With DFT (r2SCAN), we obtain for Mg3Y3CuSi2 in P-62m (remark: without LO-TO splitting) a maximum zone-center phonon frequency (no LO-TO splitting) of 300 cm-1.

With AM05, we obtain for LaHf in Pm-3m (remark: without LO-TO splitting) a maximum zone-center phonon frequency (no LO-TO splitting) of 128 cm-1.

With PET-OMat-S (machine-learned potential), we obtain for Pb3Mg5S8 in P3m1 (remark: without LO-TO splitting) a maximum zone-center phonon frequency (no LO-TO splitting) of 351 cm-1.

With PET-OMat-S (machine-learned potential), we obtain for Y3Pd3Al2Cd in Amm2 (remark: without LO-TO splitting) a maximum zone-center phonon frequency (no LO-TO splitting) of 258 cm-1.

With MACE-MPA-0 (machine-learned potential), we obtain for Hf2Ni2Zn3 in C2/m (remark: without LO-TO splitting) a maximum zone-center phonon frequency (no LO-TO splitting) of 238 cm-1.

Calculations on ordered HfSi0.5Ge0.5O4 in Cmmm with MACE-MPA-0 (machine-learned potential) (remark: without LO-TO splitting) yield a maximum zone-center phonon frequency (no LO-TO splitting) of 802 cm-1.

With SevenNet-0 (machine-learned potential), we obtain for Rb2LaInTe4 in P2/m (remark: without LO-TO splitting) a maximum zone-center phonon frequency (no LO-TO splitting) of 118 cm-1.

With PET-OMat-S (machine-learned potential), we obtain for DyFe3B2 in P6/mmm (remark: without LO-TO splitting) a maximum zone-center phonon frequency (no LO-TO splitting) of 569 cm-1.

Calculations on Sr2LuInTe4 in P2/m with DFT (PBEsol) (remark: without LO-TO splitting) yield a maximum zone-center phonon frequency (no LO-TO splitting) of 148 cm-1.

With PBEsol+D3(BJ), we obtain for rocksalt RbF in Fm-3m (+2% [001] uniaxial strain) (remark: without LO-TO splitting) a maximum zone-center phonon frequency (no LO-TO splitting) of 171 cm-1. Experimentally, unstrained RbF (Fm-3m) has a highest zone-centre phonon of 156 cm⁻¹ (far-infrared reflection).

With DFT (PBEsol), we obtain for Al6VCrMn8 in I4/mmm (remark: doubtful; without LO-TO splitting) a maximum zone-center phonon frequency (no LO-TO splitting) of 377 cm-1.

Calculations on GeSiO4 in I41md (-1.5% biaxial strain in the (001) plane) with DFT (r2SCAN) (remark: without LO-TO splitting) yield a maximum zone-center phonon frequency (no LO-TO splitting) of 946 cm-1.